Simulation summary

Calculations on Hg4Cd4S7Se (No. 6) (+0.5% biaxial strain in the (001) plane) with SevenNet-0 (machine-learned potential) yield a V/N of 27.3 Å^3/atom.

Calculations on HgCdSSe (No. 25) with r²SCAN yield a lattice parameter a of 4.276 Å, a cell length b of 4.278 Å, a unit-cell parameter c of 6.015 Å, a crystallographic density D_x of 6.400 g/cm3, an average nearest-neighbor distance of 2.588 Å and a shortest S–X distance (X in the first shell) of 2.560 Å.

With GGA-PBE, we obtain for CoHfLi2P2 (No. 115) a net magnetic moment μ of 0.16 μB/atom.

With GGA-PBEsol, we obtain for AlGa2As3 (No. 156) a hole effective mass (harmonic mean over directions) of 0.125 m_e.

With r2SCAN+D3(BJ), we obtain for B2NP (P3m1) a V/N of 11.0 Å^3/atom.

Calculations on CdI2-type MgI2 (No. 164) (-1.2% biaxial strain in the (0001) plane) with GW (G0W0@PBE) yield a calculated smallest direct gap of 5.354 eV.

With GGA-PBEsol, we obtain for ferroelectric orthorhombic ZrO2 (-1% biaxial strain in the (001) plane) a wavenumber of the lowest-lying optical phonon at the Brillouin zone centre (negative if imaginary) of 125.7 cm^-1.

Calculations on Zn2CdMg3Te6 (No. 156) with MACE-MPA-0+D3(BJ) (machine-learned potential) yield a V/N of 32.0 Å^3/atom.

Calculations on TaNbSiGe (Pmm2) with CHGNet 0.3.0 (machine-learned potential) (remark: doubtful: it relaxed to a cell whose proportions differ from the given one's by over 8%) yield a V/N of 16.8 Å^3/atom.

Calculations on TiNb2Ta2C5 (No. 8) (-2.4% biaxial strain in the (010) plane) with PET-OMAD-S (machine-learned potential) yield a V/N of 10.5 Å^3/atom.

With GFN1-xTB (tight binding), we obtain for MoSSe (No. 187) (remark: doubtful: it relaxed to a cell whose proportions differ from the given one's by over 8%) a hole effective mass (harmonic mean over directions) of 1.462 m_e.

With GGA-PBEsol, we obtain for Sn4SrBa3O12 (No. 25) (+2.4% uniaxial strain along [100]) a lattice parameter a of 5.942 Å, a cell length b of 8.148 Å, a unit-cell parameter c of 5.795 Å, a crystallographic density D_x of 6.904 g/cm3, an average nearest-neighbor distance of 2.187 Å and a shortest Sr–X distance (X in the first shell) of 2.597 Å.

With GGA-PBE, we obtain for SnSiO4 (No. 4) (remark: doubtful: it includes the strain energy of another functional's geometry) a formation enthalpy of -2.04 eV per atom.

With PBE+D3, we obtain for Si3C5 (No. 215) (-2.25% biaxial strain in the (001) plane) a V/N of 8.9 Å^3/atom.

Calculations on Re2O4Cl5 (No. 1) (+1.5% biaxial strain in the (001) plane) with HSE06@PBE yield a calculated energy gap of 2.07 eV.

With GGA-PBEsol, we obtain for AlIn3O6 (No. 146) (+1% biaxial strain in the (11-20) plane) a calculated smallest direct gap of 1.731 eV.

Calculations on SnTiPb2O6 (No. 123) with SevenNet-l3i5 (machine-learned potential) yield a formation enthalpy of -1.82 eV per atom.

With r2SCAN+rVV10, we obtain for LaCeMg2 (No. 225) (-1% biaxial strain in the (001) plane) a density of states within about 0.2 eV of the Fermi energy of 1.739 states/eV per atom, an avg. Fermi velocity v_F of 1.522 10⁵ m/s, a near-E_F spin polarization of 46.35 % and a maximum spin magnetic moment on a single atom of 0.946 μB.

In the lab, CaGeO3 (Pnma) shows a density of 5.17 g/cm³ (perovskite) and a = 5.27 Å (single crystal, 295 K, single-crystal XRD, on the paper's own axes). With r²SCAN, we obtain for CaGeO3 perovskite (No. 62) a crystallographic density D_x of 5.121 g/cm3, an average nearest-neighbor distance of 1.988 Å, a lattice parameter a of 5.294 Å, a cell length b of 7.467 Å, a unit-cell parameter c of 5.274 Å and an average of the 6 shortest interatomic distances from the Ge site of 1.903 Å.

With PBEsol+D3, we obtain for CuPt-ordered AlGaAs2 a wavenumber of the lowest-lying optical phonon at the Brillouin zone centre (negative if imaginary) of 61.25 cm^-1.

With GGA-PBE, we obtain for GaMn4P8 (No. 88) a formation enthalpy of -0.15 eV per atom.

With r²SCAN, we obtain for Bi2SnP2I2 (No. 160) (at 6 GPa) a density of states within about 0.2 eV of the Fermi energy of 0.435 states/eV per atom.

With GGA-PBEsol, we obtain for SnMgCu2Se4 (No. 121) a V/N of 23.6 Å^3/atom.

With LDA, we obtain for TaSc (No. 164) (on the lattice of TiTa) a density of states within about 0.2 eV of the Fermi energy of 1.083 states/eV per atom and an avg. Fermi velocity v_F of 2.509 10⁵ m/s.

Calculations on ZrHf3O8 (No. 38) (+1.6% uniaxial strain along [100]) with LDA (VWN) yield a calculated smallest direct gap of 4.291 eV.

Calculations on ZrNbGeO6 (No. 156) with GGA-PBE yield a calculated energy gap of 0.00 eV.

Calculations on low quartz (SiO2) (+1.2% biaxial strain in the (0001) plane) with GGA-PBE (remark: doubtful) yield a hole effective mass (harmonic mean over directions) of 3.417 m_e.

With LAK, we obtain for InVO4 (Cmmm) an average electron effective mass of 0.98 m_e.

With GGA-PBE, we obtain for W2CuMgO8 (No. 3) a density of states within about 0.4 eV of the Fermi energy of 0.213 states/eV per atom, a near-E_F spin polarization of -83.16 % and a maximum spin magnetic moment on a single atom of 0.630 μB.

With GFN1-xTB (tight binding), we obtain for PbSi9 (No. 82) (remark: doubtful: the gap is so narrow that the bands may be inverted) an average electron effective mass of 0.66 m_e.

In the lab, YB6 (Pm-3m) shows a Young's modulus of 383 GPa. Calculations on YB6 (Pm-3m) with GGA-PBEsol yield a density of states within about 0.2 eV of the Fermi energy of 0.121 states/eV per atom, a shear modulus (VRH average) of 80.05 GPa, an E_VRH of 208.8 GPa, an elastic constant C11 of 472.1 GPa, an elastic constant C12 of 30.79 GPa and an elastic constant C44 of 34.03 GPa.

With GGA-PBE, we obtain for Mn4IrSi7 (I-4m2) a net magnetic moment μ of 0.00 μB/atom.